FePd₂PtNi₄ (Pmmm) by PBEsol (remark: without LO-TO splitting) → maximum zone-center phonon frequency (no LO-TO splitting) 273 cm⁻¹
C₆H₄F₈N₂O₆ (P1̄), at a pressure of 1 GPa by HSE06+D3 → atomic volume 10.1 Å^3/atom [experiment: C6H4F8N2O6 (P-1) at ambient pressure: volume 11.69 Å³/atom (293 K, diffraction)]
K2SiAsP (Ima2) by PET-OMAD-S (machine-learned potential) → atomic volume 27.9 Å^3/atom
MgAl2HfO6 (R3) by PBEsol → polycrystalline shear modulus in the Voigt-Reuss-Hill approximation 104.1 GPa, Hill-averaged Young's modulus 264.0 GPa, c11 375.3 GPa, c12 165.6 GPa, c13 97.12 GPa
Cd2SeO (P-4m2) by r²SCAN → conduction-band effective mass 0.07 m_e
MgCd₄Zn₂Te₇ (Imm2) by PBEsol → theoretical E_gap 0.91 eV
gamma-TeO₂ (P2₁2₁2₁), [010], [100] shear strain component = +4.5% by TM → reciprocal of the direction-averaged inverse hole effective mass 3.537 m_e
Hf₂Ti₂N (Cmmm) by LDA (VWN) → DOS near E_F (about ±0.2 eV) 0.759 states/eV per atom
BaTl₂Se₂O₈ (R3̄m), [0001], [112̄0] shear strain component = +5.4% by HSE06 → average nearest-neighbor distance 1.902 Å, minimum first-shell distance around O 1.639 Å, maximum distance from O to its first-shell neighbors 1.643 Å
Nb₅MoCo₄ (P4/mmm), -0.5% equibiaxial strain in (001) by r²SCAN → unit-cell edge length a 3.180 Å, length of lattice vector c 14.30 Å, crystallographic density D_x 9.138 g/cm^3, average nearest-neighbor distance 2.653 Å, minimum first-shell distance around Nb 2.621 Å, maximum distance from Nb to its first-shell neighbors 3.180 Å
LaSO (Cmce), [100], [001] shear strain component = +3.6% by GW (G0W0 from r²SCAN) → theoretical E_gap 3.07 eV [experiment: unstrained LaSO (Cmce): band gap 2.56 eV (powder, diffuse reflectance)]
Cr₂Ru₃Cu (P4/mmm) by PBEsol → ΔE_f 0.19 eV/atom
YSc4Ni5 (P4/mmm) by PBEsol → theoretical E_gap 0.00 eV
Ta₄CoNi₃Si₄ (Pmm2) by r²SCAN → DOS near E_F (about ±0.4 eV) 0.391 states/eV per atom
Ba₃HfSnO₇ (I4mm) by MS-PBEl (remark: doubtful: it includes the strain energy of another functional's geometry) → ΔE_f -2.77 eV/atom
Ti8Mn3Ag (P4/mmm) by PET-OMat-S (machine-learned potential) → c44 22.64 GPa, Poisson's ratio (Hill) 0.369
MgLi₂GeS₄ (I4̄2m) by PBEsol → atomic volume 20.3 Å^3/atom
FeOCl (P2/c) by HSE06 → largest atomic spin magnetic moment 4.121 μ_B
Rh₈Cu (I4/mmm) by vdW-DF2 → theoretical E_gap 0.00 eV
RuPd3Ge2Si2 (P4mm) by r²SCAN+SOC → net magnetic moment μ 0.07 Bohr magnetons per atom
Sn2CdS3 (I4/mmm) by rVV10 (remark: without LO-TO splitting) → maximum zone-center phonon frequency (no LO-TO splitting) 241 cm⁻¹
Cu₂ZnSiTe₄ (Fmm2) by HSE06 → theoretical E_gap 1.04 eV [experiment: Cu2ZnSiTe4 (stannite, I-42m): band gap 1.47 eV (300 K, direct)]
Ti₃AuIn₂ (P4/mmm), +1.5% equibiaxial strain in (001) by optB88-vdW → DOS near E_F (about ±0.2 eV) 0.926 states/eV per atom
NaAgTa₂N₄ (P1), at a pressure of 2 GPa by r²SCAN → unit-cell edge length a 5.790 Å, b-axis lattice constant 5.800 Å, length of lattice vector c 11.47 Å, crystallographic density D_x 7.662 g/cm^3, average nearest-neighbor distance 2.043 Å, minimum first-shell distance around Na 2.358 Å